Simulation summary

MACE-MPA-0 (machine-learned potential) gives AgCuGa2Se4 in I-4 (-1.5% uniaxial strain along [110]) an atomic volume of 24 Å³ per atom.

PET-OMat-S+D3(BJ) (machine-learned potential) predicts that trigonal Te in P3221 (-1.5% uniaxial strain along [1-100]) has an atomic volume of 33 Å³ per atom. Experiment gives unstrained Te (P3121) a volume of 34.00 Å³/atom (diffraction).

DFT (PBEsol) predicts that MgZn2O3 in Cm (Cm order with 39% unlike pairs) has an atomic volume of 12 Å³ per atom.

DFT (PBEsol) gives monoclinic Li2CdGeO4 in C2/m, monoclinic an atomic volume of 10 Å³ per atom. As measured, Li2CdGeO4 (Pmn21) has a volume of 11.65 Å³/atom (diffraction).